HSE06+D3(BJ) run on monoclinic C18H14N2S4 [P21/c, monoclinic], biaxially strained by -1% in the (100) plane finished: volume = 10.9 Å³/atom; vs experiment: unstrained C18H14N2S4 (P21/c): volume = 11.28 Å³/atom (295 K, diffraction)
DFT (PBEsol) run on rhombohedral SrSnF6 [R-3m, rhombohedral] finished: mean electron mass = 0.57 m_e